DFT results

Fe7Pd9 (I4/mmm) (+1% biaxial strain in the (110) plane, other dimensions held) was studied in r²SCAN (remark: not the ground state), where its density of states within about 0.4 eV of the Fermi energy equals 0.943 states/eV per atom, its spin polarization P close to the Fermi level equals -17.18 %, its highest spin magnetic moment among all atomic sites equals 3.454 μB, its elastic strain energy equals 3.202 meV per atom and its mean in-plane stress (negative in compression) equals 3.604 GPa.
GaAl4PAs4 (R3m) (+3.38% shear strain between [1-100] and [11-20]) was studied in GGA-PBEsol, where its calculated minimum direct band gap equals 1.196 eV.
Within r²SCAN, HfZr2Rh3 (Immm) (-0.5% biaxial strain in the (001) plane) is found to have a volume of 17.8 Å3/atom.
NaCaCoH6 (F-43m) was studied in vdW-DF-C09, where its ΔHf equals -0.55 eV/atom.
Within r²SCAN, PtCuAl3 (Imm2) is found to have a density of states within about 0.2 eV of the Fermi energy of 0.234 states/eV per atom.
CTe2 (Pbcn) (at 2 GPa) was studied in HSE (remark: doubtful: it includes the strain energy of another functional's geometry), where its relative enthalpy ΔH vs. the P42/mnm polymorph equals -31.33 meV per atom.
LiAlSe2 (Aem2) was studied in r²SCAN, where its ΔHf equals -1.23 eV/atom.
Within PET-OMat-S (machine-learned potential), A15 Ta3Sn is found to have a volume of 18.8 Å3/atom. Measurements on it find a volume of 18.36 Å³/atom (diffraction).
Within rVV10, C18H19I2FeN6O3S2 (Cc) (remark: doubtful: the run may have ended in a false, metastable or unconverged electronic or spin state) is found to have a highest spin magnetic moment among all atomic sites of 3.643 μB.
LaIr2Ga2 (I4/mmm) was studied in r²SCAN, where its elastic constant C33 equals 183.1 GPa, its elastic constant C44 equals 57.49 GPa, its νH equals 0.298, its isotropic aggregate VP equals 4.205 km s⁻¹, its vt (polycrystal) equals 2.257 km s⁻¹ and its ΘD (elastic) equals 282.0 K.
HgCdSeTe (P-4m2) was studied in PET-OMat-S (machine-learned potential), where its ΔHf equals -0.35 eV/atom.
Within mBEEF, Sr2Ca3Pt2 (C2/m) is found to have a ΔHf of -0.61 eV/atom.
Within GGA-PBEsol, Ni4Cu3 (I4/mmm) (+0.75% biaxial strain in the (001) plane) is found to have a calculated band gap Eg of 0.00 eV.
Within GGA-PBEsol, HfCr4Ga3 (P4/mmm) is found to have a volume of 14.2 Å3/atom.
Within rev-vdW-DF2, tetragonal BiOBr (P4/nmm) (-1.5% biaxial strain in the (001) plane) is found to have a direction-averaged hole mass mh (harmonic mean) of 1.013 m_e, a median optical transition energy E_med of 5.259 eV, an elastic strain energy of 4.281 meV per atom and a mean in-plane stress (negative in compression) of -2.134 GPa.
Within vdW-DF-cx, IrGe4 (P3_121) (-3% biaxial strain in the (0001) plane) is found to have a density of states within about 0.4 eV of the Fermi energy of 0.244 states/eV per atom.
NiZn3 (I4/mmm) (on the lattice of NiAu3) was studied in rMS-RPBEl, where its net spin moment equals 0.00 μB per atom.
GaAsAl4N2P4 (Cm) was studied in HSE, where its average As-site bond length (4 nearest neighbors) equals 2.422 Å.
Within HSE, Au4Ge (P4/nbm) is found to have a calculated band gap Eg of 0.00 eV.
Within r²SCAN, RbRaF6 (Pm-3) (remark: doubtful: the cells may differ in a second way, such as a distortion that only some of them made, so their differences needn't come from the stated change) is found to have a density of states within about 0.4 eV of the Fermi energy of 0.940 states/eV per atom.
MnFe2Si (Fm-3m) (+1.5% biaxial strain in the (001) plane) was studied in HSE, where its density of states within about 0.2 eV of the Fermi energy equals 0.392 states/eV per atom, its spin polarization P close to the Fermi level equals -22.39 % and its highest spin magnetic moment among all atomic sites equals 3.086 μB.
Within TPSS, hexagonal perovskite BaNiO3 is found to have a calculated minimum direct band gap of 1.378 eV.
CuTlS2 (P-4m2) was studied in GGA-PBEsol, where its bulk modulus equals 67 GPa.
Within rev-vdW-DF2, NbSnS2Se2 (R3m) (at 3 GPa) is found to have a volume of 20.7 Å3/atom.
Within HSE, FeCo4Ni8 (C2/m) (at 8 GPa) is found to have a density of states within about 0.4 eV of the Fermi energy of 0.335 states/eV per atom, a spin polarization P close to the Fermi level of -39.86 % and a highest spin magnetic moment among all atomic sites of 3.269 μB.
KZnP (P-6m2) was studied in HSE, where its mass density equals 3.023 g/cm3, its nearest-neighbor distance averaged over all atoms equals 2.736 Å, its lattice parameter along the a axis equals 4.082 Å, its cell parameter along the c axis equals 5.156 Å and its average K-site bond length (12 nearest neighbors) equals 3.493 Å.
Within HSE, Mg2NiO4 (Imma) is found to have a calculated band gap Eg of 1.97 eV.
AgZnNbO4 (C2) (C2 order) was studied in r²SCAN (remark: doubtful), where its direction-averaged hole mass mh (harmonic mean) equals 4.752 m_e.
Within r²SCAN, Cu2Co7Ni (P3m1) (at 20 GPa) is found to have a calculated band gap Eg of 0.00 eV.
V2Re2C3 (C2/m) was studied in PET-OMat-S (machine-learned potential), where its volume equals 10.3 Å3/atom.
MnWB (P4/mbm) (on the lattice of MoWB) was studied in r²SCAN (remark: doubtful), where its bulk modulus equals 86 GPa.
InSeI (P3m1) was studied in rev-vdW-DF2, where its calculated band gap Eg equals 1.13 eV.